First-principles data

With PET-OMat-S (machine-learned potential), we obtain for Fe9Hf2Sc [R-3m, rhombohedral] ((0001) plane strained biaxially by +4.5%) a strain energy of 40.84 meV atom⁻¹ and a mean in-plane stress σ_∥ (positive = tensile) of 10.26 GPa. Calculations on HfPtS4 [P1] (at 6 GPa) with r²SCAN+D3(BJ) (remark: doubtful) yield an effective mass of electrons of 0.60 m0. With DFT (PBEsol), we obtain for HfTiCSi [R3m] an electronic DOS in a window of about ±0.2 eV centered on the Fermi energy of 0.397 states/eV per atom and a mean Fermi velocity ⟨v_F⟩ of 4.801 10⁵ m/s. Calculations on GaInO6ScTi [R3, rhombohedral] with r²SCAN+rVV10 yield a volume per atom of 11.1 Å^3/atom. With hybrid DFT (HSE06), we obtain for AlB6Sb7 [R3, rhombohedral] an E_form of 0.31 eV atom⁻¹. With hybrid DFT (HSE06), we obtain for In5GaP4Sb2 [Cm] (+1.6% biaxial strain in the (001) plane) a calculated VBM–CBM gap of 0.44 eV. Calculations on sodium manganese dioxide [P2/c, monoclinic] (-1.5% [001] uniaxial strain) with DFT (PBEsol) yield a unit-cell parameter a of 2.831 Å, a unit-cell edge length b of 6.309 Å, a unit cell dimension c of 5.456 Å, a ρ of 4.329 g/cm3, an avg. NN distance r_NN of 2.015 Å and a shortest Mn–neighbor distance in the first coordination shell of 1.904 Å. Measurements on unstrained NaMnO2 (β, Pmmn) find a density of 4.2 g/cm³. With MEAM (force field), we obtain for FeMn3Ni3 [R3m, rhombohedral] (-1.6% [0001] uniaxial strain) a volume per atom of 11.6 Å^3/atom. With DFT (r2SCAN), we obtain for Ag2Pd5Zr [I4/mmm, tetragonal] (remark: doubtful: two programs disagree under PBEsol) an optical constant n at 193 nm of 0.990. Calculations on ZnSiSbP [I212121] with vdW-DF3-opt2 yield a volume per atom of 23.0 Å^3/atom. Calculations on LiAgSi2 [P-6m2] with DFT (r2SCAN) yield a volume per atom of 31.8 Å^3/atom. With DFT (PBEsol), we obtain for Sn2Cd2SeTe3 [R-3m] a volume per atom of 27.7 Å^3/atom. Calculations on CdCo2Nd [Pmma, orthorhombic] with DFT (r2SCAN) (remark: 4f moments left out) yield a magnetic moment per atom of 0.77 μB per atom. With DFT-LDA, we obtain for rhodium germanide [F-43m, cubic] (remark: doubtful: it includes the strain energy of another functional's geometry) a relative energy vs. the Pnma polymorph of 650.8 meV atom⁻¹. With PET-OMat-S (machine-learned potential), we obtain for CeIr2P2 [I4/mmm, tetragonal] (remark: without LO-TO splitting) a top zone-centre optical mode of 423 cm^-1. Calculations on pyrite-type MgSe2 [Pa-3] with DFT-LDA yield a volume per atom of 21.4 Å^3/atom. With DFT (r2SCAN), we obtain for MnNa2O4Sn [P2/m, monoclinic] (ferromagnetic order) a magnetic moment per atom of 0.62 μB per atom. Calculations on TaCr2Mo8 [C2/m] with SevenNet-l3i5 (machine-learned potential) yield a lowest q = 0 optical phonon frequency ν_opt (minus sign if imaginary) of 94.11 cm^-1. Calculations on AgAl3Ti2 [P6_3/mmc, hexagonal] with EAM (force field) (remark: doubtful: it relaxed to a cell whose proportions differ from the given one's by over 8%) yield a K_0 of 80 GPa. Calculations on MoSSe3V [P3m1, trigonal] with r²SCAN+rVV10 yield an electronic DOS in a window of about ±0.2 eV centered on the Fermi energy of 0.550 states/eV per atom. Calculations on Cs3HO4S [P-43m, cubic] (+1% [111] uniaxial strain) with hybrid DFT (HSE06) yield a unit-cell parameter a of 6.022 Å, a ρ of 3.770 g/cm3, an avg. NN distance r_NN of 2.157 Å, a shortest O–neighbor distance in the first coordination shell of 1.476 Å, a longest O bond length in the first coordination shell of 1.476 Å and an average lateral strain of -0.266 %. With PET-MAD-S 1.6 (machine-learned potential), we obtain for AlLaO5Ti [C2/c, monoclinic] a volume per atom of 12.6 Å^3/atom. Calculations on CdHgMgS3 [Imm2, orthorhombic] with B3PW91 yield a calculated VBM–CBM gap of 2.31 eV. With DFT (PBEsol), we obtain for barium titanium sulfide [P4mm, tetragonal] a calculated VBM–CBM gap of 0.00 eV. Experiment gives BaTiS3 (hexagonal room-temperature phase, P63cm) a band gap of 0.3 eV (300 K, scanning tunnelling spectroscopy). With rVV10, we obtain for C2Cl4N3P [Cmcm, orthorhombic] (at 0.5 GPa) a calculated minimum direct energy gap of 3.447 eV. Calculations on NpSn3 [P4/mmm, tetragonal] with DFT (PBEsol) yield a volume per atom of 23.8 Å^3/atom. Measurements on NpSn3 (Pm-3m) find a volume of 24.77 Å³/atom (diffraction). With vdW-DF2, we obtain for ordered In0.5Ga0.5Te0.75S0.25 [Cmmm, orthorhombic] (remark: doubtful: it includes the strain energy of another functional's geometry) an E_form of -0.36 eV atom⁻¹. With sX-LDA, we obtain for Pb2SnS3 [Pmmn] (+0.5% biaxial strain in the (001) plane) a calculated VBM–CBM gap of 0.89 eV. With GFN1-xTB (tight binding), we obtain for Ir7Sn [Fm-3m, cubic] a volume per atom of 14.9 Å^3/atom. Calculations on AuPt3Zn4 [P4/mmm, tetragonal] (+1.5% strain along [100], no Poisson relaxation) with DFT (r2SCAN) yield an electronic DOS in a window of about ±0.2 eV centered on the Fermi energy of 0.229 states/eV per atom, a strain energy of 2.478 meV atom⁻¹ and an axial stress under uniaxial loading (tensile positive) of 3.642 GPa. With hybrid DFT (HSE06), we obtain for Ti4Nb4W4CoCu3 [P-43m] a calculated VBM–CBM gap of 0.00 eV. Calculations on LaN2OTa [Fmmm, orthorhombic] (-3% [100] uniaxial strain) with hybrid DFT (HSE06) yield a calculated VBM–CBM gap of 1.62 eV. In experiments on unstrained LaN2OTa (perovskite), the optical gap is 2.0 eV (powder, 298 K, diffuse reflectance onset).